We ran r²SCAN on a neutral Au vacancy (next to 9 Au and 3 Sn) in Au5Sn (space group R32) (24-atom cell) and found that its average outward displacement of the defect's nearest neighbors is -0.068 Å and its maximum displacement of a host atom from its unrelaxed position is 0.148 Å. We ran PET-MAD-S 1.6 (machine-learned potential) on Cs2LiGaH4F2 (space group C2/m) and found that its transverse wave speed c_T in a polycrystalline solid is 1.771 km/s and its θ_D^el is 229.2 K. We ran MACE-MPA-0+D3(BJ) (machine-learned potential) on Hf₃Zr₃N₆S₂O (space group Cm, monoclinic) and found that its mean atomic volume is 13.3 A^3/atom. We ran rev-vdW-DF2 on a sheet of AgBiOCl2 (space group Cmcm) (2 layers) (remark: doubtful: the cells may differ in a second way, such as a distortion that only some of them made, so their differences needn't come from the stated change) and found that its E_vac − E_VBM is 5.32 eV. We ran PBEsol on a (0001) film of Ti (about 12 Å thick, with Zr for the outermost Ti) and found that its mean nearest-neighbor separation is 2.686 Å, its distance between the outermost atomic planes is 11.26 Å and its first-neighbor distance from a substitutional site to the film's host atoms is 2.816 Å. When S substituting for C (site 1 of 3) in Ti6C5N (space group C2/m) (1 in 15) is calculated with LDA, the substitution energy E_sub is -0.30 eV. When the (11-20) surface of NaBiF4 (space group R-3m) (8.2 Å film) is calculated with PBE, the mean nearest-neighbor separation is 2.262 Å, the separation of the film's two opposite outermost atomic planes is 6.365 Å and the minimum nearest-neighbour distance is 2.221 Å. When InScO₃(100) surface (space group C2/m, monoclinic) (17.5 Å film) is calculated with vdW-DF-C09, the conduction band minimum below the vacuum level is 4.16 eV. We ran PBEsol on rhombohedral antimony(0001) surface (space group R3̄m, rhombohedral) (11.0 Å film) and found that its surface energy per unit area is 0.28 J m⁻². When AlB₂N₃ (space group Cm, monoclinic) is calculated with PET-MAD-S 1.6 (machine-learned potential), the formation energy from the elements is -1.07 eV/atom. When a neutral Al-on-As antisite (next to 2 Al and 2 Ga) in Ga₂Al₂PAs₃ (space group P4̄m2, tetragonal) (under +0.5% of biaxial strain in the (001) plane (on the ordered crystal's own axes), 32-atom cell, from the pure elements) is calculated with PBEsol (remark: doubtful), the formation energy E_f is 2.92 eV. We ran PBE on a P atom occupying a N lattice site in HfTaN₂ (space group P6̄m2, hexagonal) (1 in 18) and found that its density of states within about 0.4 eV of the Fermi energy is 0.336 states/eV per atom. We ran PBEsol on a Cu atom occupying a Ru lattice site in CoRu (space group P4/mmm, tetragonal) (1 in 16) (remark: doubtful) and found that its total spin magnetic moment of the cell is 1.5 μ_B. We ran PET-OMAD-S (machine-learned potential) on Mg₂Zn₄S₃Te₃ (space group Cm, monoclinic) and found that its Voigt–Reuss–Hill shear modulus is 20.43 GPa, its Hill-averaged Young's modulus is 54.27 GPa, its maximum phonon frequency at Γ (simulation cell) is 353.1 cm^-1, its E_mix (ref. Mg₂STe and Zn₂STe, both P3m1) is 6.730 meV/atom, its ν_VRH is 0.328 and its longitudinal sound speed in the polycrystalline material is 4.258 km/s. We ran PBEsol on the (110) surface of β-brass (CuZn) (space group Pm3̄m, cubic) (8.2 Å film) and found that its calculated band gap is 0.00 eV. As measured, bulk CuZn (Pm-3m) has a band gap of 0 eV (metallic, no gap). When a neutral S-on-Ni antisite in NiPS₃ (nickel phosphorus trisulfide) (space group C2/m, monoclinic) (30-atom cell) is calculated with rVV10, the average outward displacement of the defect's nearest neighbors is 0.208 Å and the maximum displacement of a host atom from its unrelaxed position is 0.574 Å. We ran PBEsol on the (001) surface of Ta₂O₅ (tantalum pentoxide) (space group C2/m, monoclinic) (10.3 Å film) and found that its E_vac − E_VBM is 6.16 eV. When a neutral Co vacancy (next to 6 Co, 4 Mn and 2 Ni) in MnCo₂Ni (space group Pmm2, orthorhombic) (32-atom cell, from the pure elements) is calculated with PET-OMat-S (machine-learned potential), the formation energy E_f is 1.80 eV. When the (110) surface of stishovite (SiO2) (space group P42/mnm) (6.0 Å film) is calculated with HSE06@PBE, the calculated band gap is 6.04 eV. In experiments on bulk SiO2 (P42/mnm), the optical gap is 8.75 eV (single crystal, 290 K, optical absorption threshold). When neutral interstitial S in SrS₂ (strontium disulfide) (space group I4/mcm, tetragonal) (24-atom cell, S-rich) is calculated with revTPSS (remark: doubtful: it includes the strain energy of another functional's geometry), the formation energy E_f is 1.61 eV. When ScCdInO₄(112̄0) surface (space group R3m, rhombohedral) (8.7 Å film) is calculated with PBE, the calculated lowest direct bandgap is 1.459 eV. When F substituting for N (site 2 of 2) in TaNbN (space group P31m) (1 in 9) is calculated with r²SCAN, the density of states within about 0.4 eV of the Fermi energy is 0.439 states/eV per atom. When InGaN2 (space group P-4m2) is calculated with GFN1-xTB (tight binding), the θ_D^el is 350.3 K. When a (11-20) film of InGaAlAs₃ (about 8 Å thick (on the ordered crystal's own axes), with P for the outermost As) is calculated with HSE06@PBE, the E_vac − E_VBM is 5.55 eV.